Calculated properties

farringtonite Mg$_3$P$_2$O$_8$ by GGA-PBE -> volume 12.6 Å³/atom; vs experimental value: volume = 10.99 Å³/atom (diffraction)
trigonal magnesium silicon nitride in P3m1 by PBE+D3(BJ) -> volume 10.8 Å³/atom
rhombohedral CrTi$_2$Hf$_2$C$_5$ in R-3m, +2% (0001) biaxial strain by GGA-PBEsol -> volume 10.7 Å³/atom
tetragonal SnPbCu$_2$Te$_4$ in I-4 by SevenNet-0 (machine-learned potential) -> volume 33.5 Å³/atom